Simulation summary

[HSEsol] 3R-MoSSe (space group No. 160), 2D sheet, 2-layer slab: calculated lowest direct bandgap = 1.607 eV
[HSE06@PBE] K2NiF4-type barium orthoplumbate: calculated lowest direct bandgap = 2.785 eV
[HSE06+D3(BJ)] B3 magnesium oxide, (110) surface plane, 21.2 Å thick: calculated lowest direct bandgap = 4.734 eV; vs measured: bulk MgO (Fm-3m): band gap = 7.8 eV
[GLLB-SC] HZO (space group No. 12): calculated lowest direct bandgap = 7.552 eV
[r2SCAN] SnGe (space group No. 51), (001) surface plane, hydrogen-terminated film, 12.5 Å thick (remark: doubtful: the gap is so narrow that the bands may be crossed or inverted): calculated lowest direct bandgap = 0.036 eV
[HSE06@PBE] c-boron nitride, (110) surface plane, 5.1 Å thick: calculated lowest direct bandgap = 4.961 eV; vs measured: BN (hexagonal (layered), P63/mmc): smallest direct gap = 6.42 eV (film, 300 K, photocurrent excitation spectroscopy)
[r2SCAN] argutite (germanium dioxide), (100) surface plane, 6.6 Å thick: calculated lowest direct bandgap = 3.084 eV; vs measured: bulk GeO2 (rutile, P42/mnm): band gap = 4.68 eV
[HSE06@PBE] antifluorite sodium selenide, (110) surface plane, 9.7 Å thick: calculated lowest direct bandgap = 2.909 eV